How well do first-principles methods describe GdIr2B2 (Fddd)?

### Volume
| source | value | notes |
|---|---|---|
| PBE | 14.89 Å³/atom | calculated |
| PBE+U | 14.93 Å³/atom | calculated |
| r2SCAN | 14.69 Å³/atom | calculated |
| lab | 14.56 Å³/atom | diffraction |